- BeFLiO4S in #9: hybrid DFT (HSE06) magnetization M 0.00 μB per atom
- Rb3TaTe5 in #176: DFT (r2SCAN) mass per unit volume 5.26 g/cm³, decomposition energy ΔEd (compound minus competing phases) 48 meV per atom, cohesive energy 3.25 eV per atom, density of states at the Fermi level 0.50 per eV per atom
- Os3C4O4Br8 in P1: r2SCAN+rVV10 cell volume per atom 23.7 A^3/atom
- BCo3Fe in #63: DFT (PBE) largest local moment 2.60 μB, magnetization 1.40 T, absolute spin polarisation at the Fermi level 50 %, energy change from FM to the most stable non-FM ordering 62 meV per magnetic atom [measured: BCo3Fe (phase not stated): saturation magnetisation 1.14 T (298 K)]
- Pd6SbSn in #225: DFT (r2SCAN) computed band-gap energy 0.00 eV
- Lu3O6Y in #11: hybrid DFT (HSE06) computed band-gap energy 4.27 eV
- LiScTiO4 in Cmcm: hybrid DFT (HSE06) computed smallest valence-to-conduction band separation at the same k-point 5.06 eV
- B3Lu5O12 in #176: PBE0 cell volume per atom 11.1 A^3/atom
- Ag2InLu in #225: DFT (r2SCAN) bulk elastic modulus 92 GPa
- Cl3OU in #63: r2SCAN+rVV10 bulk elastic modulus 35 GPa
- Br3Cl3Hf2 in #59: r2SCAN+rVV10 cell volume per atom 28.2 A^3/atom
- HLuS2 in #36: r2SCAN+rVV10 computed band-gap energy 2.41 eV
- BaO4Sb2 in #15: DFT (r2SCAN) magnetization M 0.00 μB per atom
- K3P in #194, start: HSE06: derived from G0W0 from HSE06 Eg(G0W0) − Eg(HSE06) 0.42 eV
- Cu2MnSn2Ti in #156: DFT (r2SCAN) mass per unit volume 7.48 g/cm³, decomposition energy ΔEd (compound minus competing phases) 36 meV per atom, cohesive energy 3.83 eV per atom, density of states at the Fermi level 0.30 per eV per atom
- AlRhTiV in #216: DFT (PBE) cell volume per atom 14.7 A^3/atom
- Ga2Ge4LiMn6 in #38: DFT (r2SCAN) heat of formation -0.16 eV per atom
- La2Co2O3Se2 in I4/mmm: DFT (r2SCAN) largest local moment 2.39 μB, magnetization 0.00 T, energy change from FM to the most stable non-FM ordering -36 meV per magnetic atom [measured: ordered moment 3.29 μB (for Co, neutron powder diffraction)]
- CoFe3O6 in P-1: hybrid DFT (HSE06) cell volume per atom 10.9 A^3/atom
- B4RuU in #65: DFT (PBE) heat of formation -0.54 eV per atom
- orthorhombic GdNiO3: DFT (PBE) largest local moment 6.80 μB, magnetization 1.69 T, absolute spin polarisation at the Fermi level 33 %, energy change from FM to the most stable non-FM ordering 0.0 meV per magnetic atom [measured: saturation moment per atom 1.5 μB (powder, in a saturating field, 2 K, magnetization to 14 T)]
- CrSnO4 in C2/m: r2SCAN+U magnetization M 0.33 μB per atom
- MgTe in Fm-3m: hybrid DFT (HSE06) computed smallest valence-to-conduction band separation at the same k-point 3.08 eV, mass per unit volume 4.83 g/cm³, decomposition energy ΔEd (compound minus competing phases) 70 meV per atom [measured: MgTe (F-43m): band gap 3.6 eV; MgTe (wurtzite, P63mc): density 3.86 g/cm³ (calculated (X-ray) density)]
- B3C3Nb in #223: DFT (PBE) cell volume per atom 7.6 A^3/atom
- AlMo2O8Rb in #147: G0W0 from r2SCAN computed smallest vertical QP gap minus fundamental QP gap (G₀W₀ without e–h interaction) 0.02 eV
- OsSbTa in #216, species: O2: DFT (r2SCAN) energy liberated on incorporation of O2 7.90 eV per molecule, first-step gravimetric O2 capacity 8.1 %
- Rb2KFeF5 in P-421m: DFT (PBEsol) magnetization M 0.00 μB per atom
- FeSbO4 in Cmmm: r2SCAN+rVV10 mass per unit volume 6.07 g/cm³, decomposition energy ΔEd (compound minus competing phases) 8 meV per atom, cohesive energy 4.85 eV per atom [measured: FeSbO4 (rutile, P42/mnm): density 6 g/cm³ (powder)]
- Mg2Ru5SbSn2 in #166: DFT (r2SCAN) cell volume per atom 15.6 A^3/atom
- B6LuV2 in #191: DFT (r2SCAN) bulk elastic modulus 250 GPa
- ScNiPb in P-62m: DFT (r2SCAN) magnetization M 0.00 μB per atom
- CaCN2 in Pnnm: DFT (r2SCAN) mass per unit volume 2.41 g/cm³, decomposition energy ΔEd (compound minus competing phases) 20 meV per atom, cohesive energy 5.82 eV per atom [measured: CaCN2 (trigonal, R-3m): density 2.29 g/cm³ (293 K)]